Cu₂HgGeSe₂S₂ in C2 by r²SCAN+rVV10 → D_calc 6.10 g/cm3, ΔE vs. competing phases 20 meV atom⁻¹, E_coh 3.41 eV atom⁻¹
chalcopyrite BeSnAs₂ by an optimally tuned hybrid with spin-orbit coupling → computed bandgap 1.24 eV
SmZnGe in P6₃/mmc by r2SCAN → formation enthalpy -0.80 eV atom⁻¹
MoSeS in P3̄m1, Nb dopant on a Mo site (Nb(Mo)) by a hydrogen-like model (on r²SCAN+rVV10's band mass) (remark: a hydrogen-like estimate) → acceptor ionization energy 0.10 eV, deepest defect level measured from the nearest band edge 0.10 eV
Ba₂W₂N₅ in C2/m by HSE06+D3 → computed smallest direct band-gap energy Eg,dir 0.87 eV, computed SOC-corrected band gap 0.67 eV, D_calc 8.12 g/cm3, ΔE vs. competing phases 1 meV atom⁻¹
BiSc₃Te₂ in R3̄m by r2SCAN → magnetic moment per atom 0.00 μB/atom
AgMg2InTe4 in I-42m by r²SCAN+rVV10 → volume 33.4 Å^3/atom
FeSb₃O₇ in P2₁ by HSE06 → computed bandgap 2.55 eV
Hf₂NbB₆ in P6/mmm by r2SCAN → bulk modulus B 268 GPa
NbNi₃ in Pmmn by r2SCAN → modulus of elasticity in shear 84 GPa, Young's modulus 225 GPa
RaSr7Al12O24Se2 in R3m, (21-31) surface by r2SCAN → surface energy γ 1.33 J/m²
FeNi₈ in I4/mmm by r2SCAN → formation enthalpy -0.06 eV atom⁻¹
(001) Hf₂V₂C₃ surface in C2/m by r2SCAN → workfunction 3.99 eV
NaAlSe₂ in I4/mcm by DD-r²SCANH with spin-orbit coupling → computed bandgap 4.06 eV
(211) Nb₆GaSn surface in Pm3̄ by r2SCAN → workfunction 3.91 eV
Bi3O2Se3 in I4/mmm by r²SCAN+D4 → volume 22.6 Å^3/atom
(001) alpha-BaZn₂As₂ surface by r2SCAN → ionization potential (IP) 3.15 eV
(101) CuRhSnS₄ surface in P4₁22 by r2SCAN (remark: may be polar) → surface energy γ 0.77 J/m²
W₃Be₂B₂ in Immm by r2SCAN → D_calc 13.85 g/cm3, ΔE vs. competing phases 51 meV atom⁻¹, E_coh 6.58 eV atom⁻¹, DOS at the Fermi level 0.26 per eV per atom
(112̄0) AgScS₂ surface in R3m by r2SCAN → r2SCAN energy change on adsorption of H₂ without dissociation -0.15 eV
(001) KGa(SO₄)₂ surface in C2/m by r2SCAN → ionization potential (IP) 5.41 eV
MnCo₅Al₆ in P4/mmm by r2SCAN → volume 11.7 Å^3/atom
Bi₂Mn₁₃Al₄Ge₂O₂₈ in C2/m by r²SCAN+U → formation enthalpy -2.19 eV atom⁻¹
Mn₂Pd₅Cu in I4/mmm by r2SCAN → bulk modulus B 161 GPa
PrSn₂ in Cmmm by r2SCAN → D_calc 7.31 g/cm3, ΔE vs. competing phases 0 meV atom⁻¹, DOS at the Fermi level 0.40 per eV per atom
SmNiIr in Imma by r2SCAN (remark: 4f moments left out) → magnetic moment per atom 0.00 μB/atom
Li₂GeN₂ in P2₁/c by r2SCAN → volume 10.0 Å^3/atom
beta-Rb₂CO₃ in Pnma by r2SCAN → volume 18.5 Å^3/atom [measured: volume = 19.13 Å³/atom (diffraction)]
(011) olivine-type NaSmGeO₄ surface by r2SCAN → surface energy γ 1.17 J/m²
alpha-MgSO₄ by a hybrid's calculation of manganese's light (HSE06 ΔSCF on r²SCAN+U's structure, scaled to measurement) → Mn²⁺ emission energy 1.974 eV
(111̄) Ca₂MgCu₂ surface in C2/c by r2SCAN → surface energy γ 0.76 J/m²
Hf2ZrN4 in Cmcm by r²SCANh → magnetic moment per atom 0.00 μB/atom